DFT results

Crystal, Symmetry, Method, B0 [GPa], experiment
Cr3Si-type Mo3Os, -, DFT (PBEsol), 311, -
monoclinic Rb2Zn2Mo3O12, "P21/c, no. 14", r²SCAN+U, 40, -
orthorhombic Ca3PtBi2, "Pnma, no. 62", r2SCAN meta-GGA, 44, -
Ba3ZnAl4, P63mc, r2SCAN meta-GGA, 34, -
MgBeTe2, I-42d, r²SCAN+rVV10, 48, -
hexagonal La7Ir3, "P63mc, no. 186", r2SCAN meta-GGA, 51, -
orthorhombic GeTe, -, r²SCAN+rVV10, 29, "GeTe (rhombohedral, R3m): bulk modulus = 38.7 GPa (ceramic, 300 K, derived from ultrasonic sound velocities)"
monoclinic Li3BaAg, "P21/m, no. 11", r²SCAN+rVV10, 14, -
cubic Sc3Si, "Pm-3m, no. 221", r2SCAN meta-GGA, 73, -
orthorhombic PdSnSe2, "Pmn21, no. 31", r²SCAN+rVV10, 83, -
tetragonal LaScAu, "P4/nmm, no. 129", r²SCAN+rVV10, 72, -
cubic V3Zn2N, "P4132, no. 213", r2SCAN meta-GGA, 210, -
tetragonal Nd2ScSi2, "P4/mbm, no. 127", r2SCAN meta-GGA, 79, -
tetragonal Nb5W4, "I4/mmm, no. 139", r2SCAN meta-GGA, 232, -
rhombohedral Pt4Cu3, "R3, no. 146", r²SCAN+rVV10, 233, -
orthorhombic Ca2BiO2(AsO4), "Cmc21, no. 36", r2SCAN meta-GGA, 71, -
tetragonal Ce2BiN, "P4/nmm, no. 129", r²SCAN+rVV10, 61, -
AgHg2F3, C2/m, r²SCAN+D4, 40, -
orthorhombic NaGaSiO4, "Pna21, no. 33", r2SCAN meta-GGA, 44, -
tetragonal CdMn31N32, "I4/mmm, no. 139", r2SCAN meta-GGA, 212, -
triclinic KCu7S4, "P1, no. 1", r2SCAN meta-GGA, 53, -
LuMg4Al3Cr4S16, P2/m, r2SCAN meta-GGA, 84, -
orthorhombic ordered CuTe0.75Se0.25, "Pmm2, no. 25", r2SCAN meta-GGA, 19, -
monoclinic Li7VAs4, "C2/c, no. 15", r2SCAN meta-GGA, 39, -
hexagonal Pm3Al, "P63/mmc, no. 194", r2SCAN meta-GGA, 47, -
hexagonal PtAg5, "P-62m, no. 189", r2SCAN meta-GGA, 124, -
rhombohedral Sm2Co5Ga2, "R-3m, no. 166", r2SCAN meta-GGA, 116, -
monoclinic InSb3Te6, "P21/m, no. 11", r²SCAN+rVV10, 25, -
orthorhombic Y2Ru2Si, "Immm, no. 71", r2SCAN meta-GGA, 116, -
orthorhombic LiInGe2O6, "Pbca, no. 61", r2SCAN meta-GGA, 89, -
cubic Al8As7N, "F-43m, no. 216", r2SCAN meta-GGA, 81, -
orthorhombic Sc2Ir3Al, "Cmmm, no. 65", r2SCAN meta-GGA, 200, -